1. AlBN2 [R3m], -2% biaxial strain in the (0001) plane: DFT (PBEsol) mean atomic volume 7.9 Å³/atom
2. Al2Ta [No. 65]: PET-OMat-S (machine-learned potential) mean atomic volume 16.2 Å³/atom
3. BCsSe3 [No. 14], [010] axis strained uniaxially by -2%: DFT (PBEsol) mean atomic volume 28.1 Å³/atom; vs experiment: unstrained BCsSe3 (P21/c): volume 28.56 Å³/atom (diffraction)
4. AgCu3Ni2Sn2 [No. 160], at p = 10 GPa: DFT (PBE) mean atomic volume 13.8 Å³/atom
5. Th2Si [I4/mcm]: r2SCAN+SOC mean atomic volume 27.2 Å³/atom
6. CeCo4Si4Y [No. 12]: DFT (PBE) mean atomic volume 15.0 Å³/atom
7. Mg2CdZnSe4 [P3m1]: DFT (PBEsol) mean atomic volume 25.7 Å³/atom
8. SmRuSi [P4/nmm], +1.6% biaxial strain in the (001) plane: MACE-MPA-0 (machine-learned potential) mean atomic volume 20.5 Å³/atom; vs experiment: unstrained SmRuSi (P4/nmm): volume 19.50 Å³/atom (diffraction)
9. MoTe8W3 [No. 25]: rev-vdW-DF2 mean atomic volume 25.4 Å³/atom
10. N2VZr [No. 59]: DFT (PBE) mean atomic volume 10.3 Å³/atom
11. SiSn [P3m1], -0.5% biaxial strain in the (0001) plane: DFT (PBEsol) mean atomic volume 26.6 Å³/atom
12. K4NaCl5 [R-3m], +1.2% biaxial strain in the (0001) plane: DFT (PBE) mean atomic volume 30.8 Å³/atom
13. Al2NaZn2 [No. 139]: DFT (PBEsol) mean atomic volume 18.7 Å³/atom
14. Bi2RuFeO6 [R3]: MACE-MPA-0 (machine-learned potential) (remark: doubtful: the cell's symmetry or starting geometry may have kept it from a lower structure) mean atomic volume 13.0 Å³/atom
15. Br6Cs2PbSn [No. 123]: PET-OMat-S (machine-learned potential) mean atomic volume 42.3 Å³/atom
16. BiBrO [No. 62]: rVV10 mean atomic volume 22.6 Å³/atom; vs experiment: BiBrO (P4/nmm): volume 20.64 Å³/atom (diffraction)
17. Co4HfSi4Zr [No. 12], -1.6% (001) biaxial strain: PET-OMat-S (machine-learned potential) mean atomic volume 13.2 Å³/atom
18. 1201-type CuO5Sr2Tl: MACE-MPA-0 (machine-learned potential) mean atomic volume 14.1 Å³/atom
19. In2Ga2SeTe3 [Pmm2], at 3 GPa: MACE-MPA-0 (machine-learned potential) mean atomic volume 25.9 Å³/atom
20. 24R-ZnS [R3m]: PET-OMAD-S (machine-learned potential) mean atomic volume 19.2 Å³/atom; vs experiment: ZnS (10-layer polytype, P63mc): volume 19.76 Å³/atom (diffraction)
21. PbCdTe2 [R-3m]: PET-OMAD-S (machine-learned potential) mean atomic volume 29.9 Å³/atom
22. Cu [Fm-3m]: PBE+D3(BJ) mean atomic volume 11.3 Å³/atom; vs experiment: volume 11.81 Å³/atom (diffraction)
23. γ-VH2 [Fm-3m]: DFT (PBEsol) mean atomic volume 6.1 Å³/atom; vs experiment: volume 6.49 Å³/atom (diffraction)
24. CCrNTi [No. 47], +1.2% (001) biaxial strain: DFT (PBE) mean atomic volume 9.6 Å³/atom
25. CdO3Pb [No. 155]: DFT (PBEsol) mean atomic volume 14.0 Å³/atom
26. AlP2Sb [No. 115]: DFT (PBE) mean atomic volume 25.3 Å³/atom
27. AlGa2InP4 [No. 160]: MACE-MPA-0 (machine-learned potential) mean atomic volume 22.3 Å³/atom
28. O2TeY2 [No. 139]: SevenNet-l3i5 (machine-learned potential) mean atomic volume 19.6 Å³/atom
29. NTi2 [No. 166]: DFT (PBE) mean atomic volume 12.6 Å³/atom; vs experiment: NTi2 (I41/amd): volume 12.58 Å³/atom (diffraction)
30. bcc In, bcc starting configuration: PET-MAD-S 1.6 (machine-learned potential) mean atomic volume 26.4 Å³/atom; vs experiment: In (I4/mmm): volume 26.14 Å³/atom (diffraction)
31. Mg3MnO4 [No. 221], +2% (001) biaxial strain: DFT (PBEsol) mean atomic volume 9.9 Å³/atom
32. delta-AuSn: PET-MAD-S 1.6 (machine-learned potential) mean atomic volume 23.0 Å³/atom; vs experiment: volume 22.35 Å³/atom (diffraction)